- K2NiF4-type Ba2O4Zr: HSE volume per atom 16.8 Å3/atom; vs expt.: volume 17.16 Å³/atom (diffraction)
- Ba6Pa2O11 (space group P1), no spin: r²SCAN theoretical lowest direct bandgap 2.27 eV